First-principles data

ZrN [P63/mmc], (10-10) surface, 11.0 Å film
functional: GGA-PBEsol
vacuum work function: 4.01 eV
experiment: ZrN (Fm-3m): work function = 3.9 eV

WMo3N2(100) surface [Imm2, no. 44], film thickness 8.4 Å
functional: GGA-PBEsol
vacuum work function: 4.12 eV

FeNiP4(110) surface [P2/m, no. 10], film thickness 7.5 Å
functional: r²SCAN
remark: doubtful
vacuum work function: 5.31 eV

Bi2TaNbSe8, two-dimensional crystal
functional: WC
vacuum work function: 5.62 eV

palladium diselenide(001) surface [Pa-3, no. 205], film thickness 12.5 Å
functional: GGA-PBE
vacuum work function: 4.93 eV
experiment: PdSe2 (puckered pentagonal layered, Pbca): work function = 4.88 eV (film, 20 layers, Kelvin probe force microscopy)

Ni3Al4(110) surface [C2/m, no. 12], film thickness 10.9 Å
functional: GGA-PBE
vacuum work function: 4.06 eV

RuNiCu(110) surface [I4mm, no. 107], film thickness 9.1 Å
functional: r²SCAN
vacuum work function: 4.69 eV

ruthenium(IV) oxide, (100) thin film, roughly 9 Å in thickness, outermost O sites occupied by S
functional: r²SCAN+rVV10
vacuum work function: 5.65 eV

NiAs-type ZrTe [P63/mmc], (11-20) surface, 7.4 Å film
functional: GGA-PBEsol
vacuum work function: 3.80 eV

TaWMo(010) surface [Fmm2, no. 42], film thickness 4.6 Å
functional: GGA-PBE
vacuum work function: 4.57 eV

trigonal tellurium(10-11) surface [P3121, no. 152], film thickness 17.9 Å
functional: revTPSS
vacuum work function: 5.24 eV
experiment: Te (P3121): work function = 4.95 eV

B20 nickel monosilicide(001) surface, film thickness 11.2 Å
functional: DFT-LDA
vacuum work function: 4.84 eV
experiment: NiSi (Pnma): work function = 4.82 eV